First-principles data

AuCuSn$_2$ (P-3m1, No. 164) by DFT-PBEsol -> K$_0$ 93 GPa
Cd3Zn2O5 (R-3m), neutral Cd vacancy (site 1 of 2), 30-atom cell by DFT-PBEsol -> avg. 1NN radial relaxation around the defect (+ outward, − inward) 0.160 Å, largest displacement of a host atom 0.165 Å
Co$_2$Ni$_2$AlIn$_3$ (I4mm, No. 107) by DFT-r2SCAN -> calculated VBM–CBM gap 0.0 eV
L12 Ag$_3$In, neutral indium monovacancy (VIn), Ag-rich environment, 32 atoms per supercell by DFT-PBE (remark: doubtful) -> formation energy E$_f$ 0.5 eV
Pd$_5$Cu$_2$ (C2/m, No. 12), (100) surface plane, 5.5 Å slab by WC -> N(E) within ~0.2 eV of E$_F$ 1.457 states/eV per atom
Si2GeO6 (C222) by DFT-PBE (remark: doubtful: the cell and its end members may not have kept one structure) -> SiO$_2$–GeO$_2$ mixing energy (P6422 endmembers as reference) 4.027 meV atom⁻¹
Sn2Si3C5 (P3m1), N substituting for C (site 5 of 5), 1 in 15 by PET-OMat-S (machine-learned potential) -> substitutional energy -0.6 eV
In$_2$Al$_3$P$_4$As (Imm2, No. 44) by PET-OMat-S (machine-learned potential) (remark: without LO-TO splitting) -> maximum zone-center phonon frequency (no LO-TO splitting) 424 1/cm
HfTiSi$_4$ (P2/c, No. 13), tantalum-for-titanium substitution (TaTi), 1/4 substitution by PET-MAD-S 1.6 (machine-learned potential) -> substitutional energy 0.0 eV
alpha-iron, (110) surface plane, 13.8 Å slab by DFT-PBE -> magnetization M 2.3 μB per atom
Hf$_3$Zr$_4$ON$_6$ (P1, No. 1), long dopant–dopant distance by r2SCAN+D3(BJ)-ATM -> N(E) within ~0.4 eV of E$_F$ 0.311 states/eV per atom
BiSbS$_3$ (P2$_1$/m, No. 11), atomically thin sheet, 1 monolayer by DFT (LDA) -> valence band maximum below the vacuum level 6.1 eV
Ga$_3$PAs$_2$ (P3m1, No. 156), (11-20) surface plane, 3.9 Å slab by PET-OMat-S (machine-learned potential) -> surface energy per unit area 0.5 J/m2
platinum (Pt), neutral interstitial nitrogen (N$_{i}$), relative to the pure elements, supercell of 27 atoms by DFT-r2SCAN -> formation energy E$_f$ 2.4 eV
SnGe$_2$CSi$_8$ (C2, No. 5) by PET-OMAD-S (machine-learned potential) -> formation energy 0.2 eV per atom
TiSiN$_2$O (Cc, No. 9), (010) surface plane, 8.7 Å slab by TPSS -> valence band maximum below the vacuum level 5.1 eV
GaAl$_2$Sb$_3$ (Imm2, No. 44) by DFT (LDA) -> calculated VBM–CBM gap 0.8 eV
InGaSeTe (R3m, No. 160), atomically thin sheet, number of layers: 2 by PET-OMAD-S+D3(BJ) (machine-learned potential) -> cleaving energy 0.5 J/m2
Mn3FePt5Ni7 (P2) by DFT-PBEsol -> magnetization M 1.2 μB per atom
Sb$_4$S$_3$Se$_3$ (Pmc2$_1$, No. 26), atomically thin sheet, 1 monolayer by PBE0@PBE -> calculated VBM–CBM gap 2.3 eV; vs experiment: Sb4S3Se3 (alloy, Pnma): band gap = 1.33 eV (nanostructure, optical absorption)
Ga$_2$S$_2$Te (I4$_1$md, No. 109), lead-for-gallium substitution (PbGa), 1/12 substitution by DFT (LDA) (remark: doubtful: it includes the strain energy of another functional's geometry) -> substitutional energy 1.8 eV
WMoSe$_4$ (P-3m1, No. 164), bismuth-for-selenium substitution (BiSe) (site 2 of 4), 1/24 substitution by PBE+D3(BJ) (remark: doubtful) -> net magnetic moment of the simulation cell (spin only) 0.500 Bohr magnetons, maximum atom-resolved spin moment 0.078 Bohr magnetons
Ga$_3$AlN$_3$As (P3m1, No. 156) by DFT (LDA) -> N(E) within ~0.4 eV of E$_F$ 0.146 states/eV per atom
In$_2$GaAlO$_6$ (R3, No. 146), silicon-for-aluminum substitution (SiAl), 1/4 substitution by DFT-PBEsol -> a-axis lattice constant 5.222 Å, c lattice constant 13.55 Å, mean dopant-site bond length (CN = 6) 1.835 Å, volume change per atom 0.216 %